Measurements on LiBr (Fm-3m) find a volume of 20.81 Å³/atom (diffraction). When LiBr (P63/mmc) is calculated with PET-OMAD-S+D3(BJ) (machine-learned potential), the average volume per atom is 19 Å³/atom.